MnRhCd2 (Fm-3m) (at 6 GPa) was studied in TPSS, where its magnetic moment per atom equals 1.0 μB/atom.
Within DFT (LDA), cupric chloride (CuCl₂) (Pnnm, no. 58) ((010) plane strained biaxially by -1%) is found to have a magnetic moment per atom of 0.0 μB/atom.
TiNbO4 (P-4m2) was studied in DFT-PBE, where its magnetic moment per atom equals 0.2 μB/atom.
BaBi₄CaMn₂ (P4mm, no. 99) ((100) plane strained biaxially by +1%) was studied in DFT-PBEsol (remark: not the ground state), where its magnetic moment per atom equals 1.0 μB/atom.
Within DFT (LDA), L11 CuNi ((0001) plane strained biaxially by +2%) (remark: doubtful) is found to have a magnetic moment per atom of 0.0 μB/atom.
Mn₂O₈SbSr₃ (Pmm2, no. 25) was studied in PBE+U, where its magnetic moment per atom equals 0.5 μB/atom.
CdTm (Pm3̄m, no. 221) was studied in DFT-PBE, where its magnetic moment per atom equals 0.7 μB/atom.
Within DFT-PBE, C₂CoGeMn₄ (Fmm2, no. 42) is found to have a magnetic moment per atom of 0.1 μB/atom.
Within PBE+U, EuNb₂O₉Sb₂ (Cmc2₁, no. 36) is found to have a magnetic moment per atom of 0.5 μB/atom.
Within DFT-PBEsol, CoMnP (Pnma, no. 62) is found to have a magnetic moment per atom of 1.0 μB/atom. In experiments on it, the saturation moment per atom is 1 μB (approximate).
Co₄La₇Ni₁₂ (I4̄2m, no. 121) was studied in DFT-PBE, where its magnetic moment per atom equals 0.2 μB/atom.
Co₅Ni₄Pd (P3m1, no. 156) ((0001) plane strained biaxially by -1.5%) was studied in DFT-PBEsol, where its magnetic moment per atom equals 1.1 μB/atom.
vanadium(IV) sulfide (VS₂) (Pa3̄, no. 205) was studied in revPBE, where its magnetic moment per atom equals 0.5 μB/atom.
Mn₂MoO₇Ti (Cm, no. 8) (lattice fixed to that of Mn₂GeMoO₇) was studied in PBE+U, where its magnetic moment per atom equals 0.9 μB/atom.
Fe3CoNi8 (P2/m) was studied in DFT-PBEsol, where its magnetic moment per atom equals 1.2 μB/atom.
Fe₂O₅Sr₃ (Immm, no. 71) ((001) plane strained biaxially by -0.5%) was studied in DFT (LDA) (remark: doubtful), where its magnetic moment per atom equals 0.5 μB/atom.
Within DFT-r2SCAN, AlNi₂Si (P4/mmm, no. 123) (lattice fixed to that of Ni₂GaAl) is found to have a magnetic moment per atom of 0.0 μB/atom.
Within DFT-r2SCAN, Co₂FeNi (P4mm, no. 99) (lattice fixed to that of FeCo₂Pd) is found to have a magnetic moment per atom of 1.9 μB/atom.
KZnVF6 (Imma) was studied in DFT-r2SCAN, where its magnetic moment per atom equals 0.2 μB/atom.
Within DFT-r2SCAN, a nanosheet of Cl₆CrTi is found to have a magnetic moment per atom of 0.5 μB/atom.
Within DFT (LDA), SbSe₄V (P6̄m2, no. 187) ((0001) plane strained biaxially by -2%) is found to have a magnetic moment per atom of 0.1 μB/atom.
Within DFT (LDA), CdI2-type FeBr2 (P-3m1) is found to have a magnetic moment per atom of 1.3 μB/atom. In the lab, it shows a saturation moment per atom of 1.416 μB (in a saturating field, 4.2 K, magnetization above the metamagnetic transition at 3.15 T).
Within DFT-PBEsol, O₄VW (P2₁/c, no. 14) is found to have a magnetic moment per atom of 0.4 μB/atom.
CdMn₅S (P4/mmm, no. 123) was studied in DFT-PBEsol, where its magnetic moment per atom equals 0.0 μB/atom.